Simulation summary

Task: estimate the r2SCAN+rVV10 result for CsLuHgTe₃ (space group Cmcm, orthorhombic).
Answer: shear modulus 15 GPa and tensile modulus 38 GPa

Task: estimate the DFT-r2SCAN result for Zr2N2Te (space group P63/mmc).
Answer: crystal density 6.70 g/cc, energy above the convex hull of competing phases -65 meV/atom, cohesive energy per atom 6.29 eV/atom and density of states at the Fermi level 0.09 per eV per atom

Task: estimate the the study of a defect (r2SCAN, against HSE06's band edges, with one trapped carrier's self-interaction removed) result for Cu on the Zn site in ordered Mg₀.₅Zn₀.₅SiAs₂ (space group I4̄, tetragonal).
Answer: defect formation enthalpy at mid-gap E_F under the growth conditions most favourable to the defect 0.06 eV and defect formation energy E_f (most stable site, E_F at mid-gap, growth conditions favoring the defect) 0.06 eV

Q: What does DFT-HSE06 give for LiCuZrTe₃ (space group C2/m, monoclinic)?
A: The computed minimum vertical gap between the valence and conduction bands is 0.77 eV and the computed band gap with SOC is 0.55 eV.

Q: What does DFT-r2SCAN give for Pd₃Se₄ (space group Fd3̄m, cubic)?
A: The crystal density is 7.19 g/cc, the energy above the convex hull of competing phases is 36 meV/atom, the cohesive energy per atom is 3.53 eV/atom and the density of states at the Fermi level is 0.46 per eV per atom.

Q: What does DFT-r2SCAN give for Cs₂AlHF₄ (space group Pnma, orthorhombic)?
A: The total magnetic moment per atom is 0.00 μ_B/atom.

Q: What does DD-r2SCANH with spin-orbit coupling give for MgCd3Se4 (space group Pmn21)?
A: The offset of the lowest direct gap above the band gap computed with DD-r²SCANH is 0.00 eV.

Task: estimate the DFT-r2SCAN result for Tm₃Cu₄Si₄ (space group Immm, orthorhombic) (remark: 4f moments left out).
Answer: total magnetic moment per atom 0.00 μ_B/atom

Task: estimate the r2SCAN+rVV10 result for ZnCN2 (space group R-3m).
Answer: bulk modulus 129 GPa

Q: What does DFT-HSE06 give for Pr₇ScNi₈Bi₈ (space group F4̄3m, cubic)?
A: The crystal density is 9.26 g/cc and the energy above the convex hull of competing phases is 12 meV/atom.

Q: What does DFT-PBEsol give for LiBa₃Mg (space group Cmcm, orthorhombic)?
A: The enthalpy of formation is 0.00 eV/atom.

Q: What does DFT-HSE06 give for Sr₄Zr₃O₁₀ (space group Pbca, orthorhombic)?
A: The volume per atom is 14.4 Å³/atom.

Task: estimate the r2SCAN0 result for BaLa₂ZnO₅ (space group I4/mcm, tetragonal).
Answer: computed band gap E_g 5.72 eV
Experiment gives it an optical gap of 4.7 eV (roughly, from a Tauc plot for an indirect gap, at an unstated temperature, by diffuse reflectance, on a powder).

Task: estimate the DFT-r2SCAN result for edgarbaileyite (Hg₆Si₂O₇).
Answer: r2SCAN-calculated ε_inf 5.27

Task: estimate the DFT (LDA) result for MnP-type palladium monogermanide.
Answer: enthalpy of formation -0.52 eV/atom

Task: estimate the r2SCAN+rVV10 result for TlAgTe₂ (space group P4/nmm, tetragonal).
Answer: shear modulus 12 GPa and tensile modulus 33 GPa

Q: What does r2SCANh give for wurtzite-stannite copper cadmium germanium sulfide?
A: The computed minimum vertical gap between the valence and conduction bands is 1.55 eV, the computed band gap with SOC is 1.55 eV, the crystal density is 4.62 g/cc and the energy above the convex hull of competing phases is -16 meV/atom.
In the lab, it shows a band gap of 2.05 eV (orthorhombic) and a density of 4.595 g/cm³ (wurtz-stannite, 300 K, X-ray).

Task: estimate the PBEsol ΔSCF, scaled to measurement result for Ba₃SrHfO₆ (space group R3̄c, rhombohedral).
Answer: estimated energy of the first Ce³⁺ 4f–5d absorption band 2.17 eV

Task: estimate the r2SCAN+U result for Sr₁₅Cu₈PdO₂₄ (space group C2, monoclinic).
Answer: volume per atom 14.3 Å³/atom

Q: What does DFT-r2SCAN give for germanous oxide (GeO) (space group P2₁2₁2₁, orthorhombic)?
A: The shear modulus is 19 GPa and the tensile modulus is 47 GPa.

Task: estimate the DFT-r2SCAN result for the (0001) Fe₈Al surface (space group R3̄, rhombohedral).
Answer: surface energy γ 2.67 J/m^2

Q: What does r2SCANh give for ordered MgSn₀.₅Ge₀.₅P₂ (space group I4̄, tetragonal)?
A: The computed band gap E_g is 2.35 eV.

Task: estimate the DFT-r2SCAN result for the (010) CaNiGa₂ surface (space group Cmcm, orthorhombic) (non-spin-polarized).
Answer: work function φ 2.39 eV

Task: estimate the DFT-HSE06 result for BaSiP₂ (space group C2/c, monoclinic).
Answer: computed minimum vertical gap between the valence and conduction bands 1.45 eV and computed band gap with SOC 1.42 eV